{"compound": "monoclinic CaC2N2Se2", "space_group": "#15", "system": "+3.6% axial strain in the [010] direction", "method": "optPBE-vdW", "computed band gap [eV]": 2.90}
{"compound": "monoclinic silver tin lead bromide Ag2SnPbBr6", "space_group": "#8", "system": "+2% biaxial (001) strain at constant perpendicular cell length", "method": "HSE06", "computed band gap [eV]": 3.62}
{"compound": "trigonal calcium magnesium rhodium germanide CaMgRh2Ge2", "space_group": "#164", "method": "AM05", "computed band gap [eV]": 0.00}
{"compound": "monoclinic RbAsF4", "space_group": "#5", "method": "LDA", "computed band gap [eV]": 4.66}
{"compound": "monoclinic CdRbClBr2", "space_group": "#11", "system": "ε_biax = -1.5% in the (001) plane", "method": "HSE06", "computed band gap [eV]": 4.24}
{"compound": "trigonal Sn2ZrS3Se3", "space_group": "#156", "method": "HSE06+D3(BJ)", "computed band gap [eV]": 1.24}
{"compound": "Ga2Al3N5", "space_group": "R3m", "system": "-3.6% biaxial strain in the (0001) plane", "method": "GW (G₀W₀@r²SCAN)", "computed band gap [eV]": 4.13, "lab value": "Al0.6Ga0.4N (alloy, wurtzite, P63mc): band gap = 4.72 eV (film, 295 K, optical transmission)"}
{"compound": "half-Heusler NiYSb", "system": "ε_biax = -2.4% in the (001) plane", "method": "revTPSS", "computed band gap [eV]": 0.19}
{"compound": "rhombohedral indium oxide In3O2", "space_group": "#166", "method": "HSE06", "computed band gap [eV]": 0.00}
{"compound": "orthorhombic Pb3S2Se", "space_group": "#63", "method": "r²SCAN0", "computed band gap [eV]": 2.25}
{"compound": "Ti4ZrN4", "space_group": "I4/m", "system": "-4.5% biaxial strain in the (001) plane", "method": "HSE06", "computed band gap [eV]": 0.00}
{"compound": "RuPdSi2", "space_group": "P4/mmm", "method": "HSE06", "computed band gap [eV]": 0.00}
{"compound": "cubic intermetallic Nb6PtGa", "space_group": "#200", "method": "PBEsol+DMFT", "computed band gap [eV]": 0.00}
{"compound": "monoclinic magnesium vanadium fluoride MgV2F6", "space_group": "#12", "method": "r²SCAN+D3(BJ)", "remark": "not the ground state", "computed band gap [eV]": 2.12}
{"compound": "Na2BrCl", "space_group": "Cmmm", "method": "AM05", "computed band gap [eV]": 4.46}
{"compound": "tetragonal Si3C", "space_group": "#115", "system": "+1.6% biaxial (001) strain at constant perpendicular cell length", "method": "HSE06", "computed band gap [eV]": 0.00}
{"compound": "monoclinic AlSCl", "space_group": "#11", "method": "DD-RSH-CAM", "computed band gap [eV]": 6.70}
{"compound": "hexagonal intermetallic MgPd2Ag3", "space_group": "#191", "method": "HSEsol", "computed band gap [eV]": 0.00}
{"compound": "rhombohedral InGeSbSe4", "space_group": "#160", "system": "+2.25% shear deformation between [11-20] and [0001]", "method": "HSE06", "computed band gap [eV]": 0.22}
{"compound": "rhombohedral AlTe (aluminium monotelluride)", "space_group": "#166", "system": "ε_biax = -1.5% in the (0001) plane", "method": "GW (G₀W₀@PBEsol)", "computed band gap [eV]": 1.69}
{"compound": "trigonal PtSn2S5Se", "space_group": "#156", "method": "optB88-vdW", "computed band gap [eV]": 0.47}
{"compound": "hexagonal YSH", "space_group": "#194", "system": "ε_biax = +2% in the (11-20) plane", "method": "SCAN0", "computed band gap [eV]": 3.88}
{"compound": "tetragonal barium strontium telluride BaSrTe2", "space_group": "#123", "method": "WC", "computed band gap [eV]": 1.60}
{"compound": "monoclinic GeTiO4", "space_group": "#13", "method": "B1WC", "computed band gap [eV]": 3.73}